With evGW@r²SCAN, we obtain for BiSnSe3 in R-3, No. 148 a computed smallest direct gap of 0.778 eV.

Calculations on RbKCu4Cl4I2 in Pm (+4.5% biaxial strain in the (100) plane, other dimensions held) with HSE yield a computed smallest direct gap of 3.349 eV, a directional harmonic mean hole mass ⟨1/mh*⟩⁻¹ of 4.742 m_e, an elastic strain energy of 6.554 meV per atom and an average in-plane stress (σxx + σyy)/2 (tensile > 0) of 0.813 GPa.

With SCAN+rVV10, we obtain for CsRbK2Cl4 in P2/m a computed smallest direct gap of 5.510 eV.

Calculations on Zn3Mg3S2Se4 in P3m1, No. 156 (pressure: 4 GPa) with r²SCAN yield a computed smallest direct gap of 2.623 eV.

Calculations on As2S2Se in R3m, No. 160 with B1WC yield a computed smallest direct gap of 1.162 eV.

With HISS, we obtain for SnAl2ZnN4 in Pm, No. 6 a computed smallest direct gap of 3.110 eV and a directional harmonic mean hole mass ⟨1/mh*⟩⁻¹ of 0.739 m_e.

With MS0, we obtain for Al4GaBP6 in Cm, No. 8 (under uniaxial strain of +2% in the [010] direction) a computed smallest direct gap of 1.697 eV.

With HSE06+D3, we obtain for Ge2S3H2 in R-3, No. 148 (+1.5% biaxial strain in (0001), no Poisson relaxation) a computed smallest direct gap of 3.875 eV, an elastic strain energy of 0.261 meV per atom and an average in-plane stress (σxx + σyy)/2 (tensile > 0) of 0.212 GPa.

With PBE0, we obtain for AlGa2ScN4 in Pm, No. 6 (pressure: 6 GPa) a computed smallest direct gap of 4.957 eV.

Calculations on stannite Cu2ZnGeSe4 in I-42m with HSEsol yield a computed smallest direct gap of 0.753 eV. In the lab, Cu2ZnGeSe4 (I-4) shows a band gap of 1.38 eV (powder, diffuse reflectance).

Calculations on Si3Ge5O16 in P1, No. 1 (pressure: 3 GPa) with HSE12 yield a computed smallest direct gap of 6.808 eV.

Calculations on LiIBr2 in P63/mmc, No. 194 with HSE yield a computed smallest direct gap of 1.719 eV.

Calculations on Rb4HfS4 in I-42m with r²SCAN yield a computed smallest direct gap of 2.946 eV.

Calculations on Ag3ScAs2O8 in C2/m, No. 12 with DD-PBE0 yield a computed smallest direct gap of 3.294 eV.

With SOGGA, we obtain for Mg3CdS4 in I-42m, No. 121 a computed smallest direct gap of 2.670 eV.

Calculations on GaIn2BNP3 in P1, No. 1 (+2% isotropic strain within the (010) plane) with MGGAC yield a computed smallest direct gap of 0.664 eV.